| Crystal | Space group | System | Functional | Theoretical E_gap [eV] | experiment |
|---|---|---|---|---|---|
| Sr2MgZn | P4/mmm | +3.38% shear strain between [100] and [001] | HISS | 0.00 | - |
| GaO | Immm | - | r²SCAN | 2.33 | - |
| SiGe | P4_322 | -1.2% uniaxial strain along [001] | r²SCAN | 0.47 | Si0.5Ge0.5 (alloy, amorphous): optical gap 1.45 eV (film, hydrogenated a-Si,Ge:H, about 50 at.% Ge, glow discharge, Tauc plot) |
| kotulskite (PdTe) | P6_3/mmc | - | HSE | 0.00 | band gap 0 eV (NiAs type, a metal, no gap) |
| In2TeS4 | C2/m | -2.25% biaxial strain in the (001) plane, other dimensions held | HSE06+D3 | 1.83 | - |
| Ti4Fe | I4/m | - | AM05 | 0.00 | - |
| RhPdO2 | R-3m | -3% uniaxial strain along [11-20], other dimensions held | HSE | 0.00 | unstrained RhPdO2 (R-3m): band gap 0 eV (metallic, no gap) |
| Mg2Cd3SeS4 | Cm | - | r²SCAN | 2.23 | - |
| Ag4Pd4Ge | I4/mmm | - | rev-vdW-DF2 | 0.00 | - |
| Na2Pb2S3 | C2/m | - | HSE | 1.94 | - |
| V2SiSb3 | P-4m2 | - | r2SCAN-L | 0.00 | - |
| CsRbAgSb | Ama2 | +3% biaxial strain in the (001) plane | evGW@r2SCAN | 2.19 | - |